Calculated properties

compound  space group  case  functional  remark  result  expt.
La2HfZrO7  Cm  -  TM  -  mean atomic volume 18 Å³ per atom  -
BaAs₂N  C2/m, monoclinic  -  HSE06  doubtful: it includes the strain energy of another functional's geometry  E_form -0.3 eV atom⁻¹  -
VIrCo  P6₃/mmc, hexagonal  +1.5% (0001) biaxial strain  r2SCAN  without LO-TO splitting  highest optical phonon frequency at Γ 277 cm^-1  -
MgSc₂HfO₆  R3, rhombohedral  -  PBEsol  -  E_form -3.4 eV atom⁻¹  -
ordered Si₀.₅Ge₀.₅O₂  Pnc2, orthorhombic  -  r2SCAN+D3(BJ)-ATM  -  theoretical smallest valence-to-conduction band gap at the same k-point 4.353 eV  -
niobium diphosphide (NbP₂)  C2/m, monoclinic  -0.5% (001) biaxial strain  PET-OMat-S (machine-learned potential)  -  energy relative to the unstrained structure 0.754 meV atom⁻¹; mean in-plane stress (negative in compression) -1.394 GPa  -
Ca2Ga3Al  Cm  -  PBEsol  -  E_form -0.5 eV atom⁻¹  -
KMgAs  P4/nmm  -  LAK  doubtful: it includes the strain energy of another functional's geometry  E_form -0.8 eV atom⁻¹  -
Zn₆SeTe₃S₂  C2, monoclinic  -  HSE06  -  theoretical VBM–CBM gap 0.0 eV  -
Lu2Si2O7  C2/m  -  r2SCAN  -  ⟨ε_∞⟩ 3.102; static refractive index n(0) averaged over directions 1.761  Lu2Si2O7 (C2/m): refractive index 1.74 (Ce-doped)
Ba₄Ge₂SeS₇  P1, triclinic  in the Ba₄Si₂SeS₇ lattice  PBEsol  -  static ε_r 16  -
Sr₄Sb₂O  I4mm, tetragonal  +2.4% (001) biaxial strain  BLYP  -  theoretical smallest valence-to-conduction band gap at the same k-point 1.294 eV  -
CuAu  Pmma, orthorhombic  -  N12  -  mean atomic volume 15 Å³ per atom  CuAu (P4/mmm): volume 14.39 Å³/atom (diffraction)
Cu₂SiS₃  Imm2, orthorhombic  -0.75% (010) biaxial strain  DD-PBE0  -  theoretical VBM–CBM gap 1.1 eV  unstrained Cu2SiS3 (Cc): band gap 2.56 eV (powder)
ordered Sc₀.₅Ga₀.₅N  Pmm2, orthorhombic  -  PBEsol  -  theoretical VBM–CBM gap 1.2 eV  -
BaSrPb₄Te₆  C2/m, monoclinic  under uniaxial strain of -2.4% in the [010] direction  r2SCAN  -  mean atomic volume 37 Å³ per atom  -
TiW₆  R-3m, rhombohedral  -  r2SCAN  -  mean atomic volume 16 Å³ per atom  -
CdHg₄Se₃Te₂  Imm2, orthorhombic  +1.6% biaxial (001) strain at constant perpendicular cell length  Stillinger-Weber (force field)  -  lowest Γ-point phonon frequency excluding acoustic modes (imaginary reported as negative) 33.87 cm^-1  -
CuC₂N₂S₂  C2/m, monoclinic  -  rVV10  -  lowest Γ-point phonon frequency excluding acoustic modes (imaginary reported as negative) -58.89 cm^-1  -
NaAuF₂  P6₃/mmc, hexagonal  -  HSE06  -  absorption edge at α = 10 μm⁻¹ 3.537 eV; 589 nm reflectivity 11.94 %; real part of the complex refractive index at 589 nm 2.056; extinction coefficient k at 589 nm 0.005; real part of the complex refractive index at 193 nm 1.514; extinction coefficient k at 193 nm 0.798  -
Hg₂Zn₃CdSe₆  P1, triclinic  -  PET-OMat-S (machine-learned potential)  -  mean atomic volume 27 Å³ per atom  -
MgZn₃S₂Te₂  R3m, rhombohedral  -  PET-OMAD-S (machine-learned potential)  -  second-order elastic constant C44 12.97 GPa; Hill-averaged Poisson ratio 0.334; polycrystalline longitudinal elastic wave velocity v_l 4.157 km/s; polycrystalline transverse sound velocity 2.075 km/s; Debye temperature derived from elastic moduli 238.9 K  -
PbTe₃  P4/mmm, tetragonal  -  HSE06  doubtful: it includes the strain energy of another functional's geometry  E_form -0.1 eV atom⁻¹  -
Sc₂MgSi₂  P4/mbm, tetragonal  -  HSEsol  -  theoretical VBM–CBM gap 0.0 eV  -
NiPd5  Cmmm  -  r2SCAN  -  theoretical VBM–CBM gap 0.0 eV  -
Tl₂BiAsTe₄  P2/m, monoclinic  -  LDA  -  Hill-averaged shear modulus G_H 24.24 GPa; polycrystalline Young's modulus (Hill) 60.75 GPa; Hill-averaged Poisson ratio 0.253; polycrystalline longitudinal elastic wave velocity v_l 3.020 km/s; polycrystalline transverse sound velocity 1.736 km/s; Debye temperature derived from elastic moduli 182.7 K  -
LaCr₂SiGeC  P4mm, tetragonal  -  MN15-L  -  magnetic moment per atom 0.7 μB/atom  -
Mo₂RuCu  Fm-3m, cubic  -  PBEsol  -  lowest Γ-point phonon frequency excluding acoustic modes (imaginary reported as negative) -123.0 cm^-1  -
SiN2  Pa-3  +2% uniaxial strain along [111], other dimensions held  PBEsol  -  static ε_r 11  -
h-magnesium oxide  P6₃/mmc, hexagonal  P = 2 GPa  PET-OMat-S (machine-learned potential)  -  mean phonon thermal conductivity κ_ph at a temperature of 300 K 74.38 W/m-K; 300 K lattice thermal conductivity (LTC) transverse to the c axis 53.27 W/m-K; c-axis lattice thermal conductivity at 300 K 116.6 W/m-K; orientation-averaged phonon thermal conductivity at 300 K for isotopically pure material 80.23 W/m-K  MgO (Fm-3m) at ambient pressure: thermal conductivity 36 W/(m K) (filler material), thermal conductivity 42 W/(m K) (298 K); MgO (cubic, Fm-3m) at ambient pressure: thermal conductivity 37.7 W/(m K) (311 K)
Ti₂Pt₂GeSi  R3m, rhombohedral  -  PET-OMat-S (machine-learned potential)  -  second-order elastic constant C44 56.13 GPa; Hill-averaged Poisson ratio 0.324; polycrystalline longitudinal elastic wave velocity v_l 5.104 km/s; polycrystalline transverse sound velocity 2.604 km/s; Debye temperature derived from elastic moduli 334.6 K  -
ZrSn₂S₆  R-3, rhombohedral  -  RS-DDH  -  theoretical smallest valence-to-conduction band gap at the same k-point 1.817 eV  -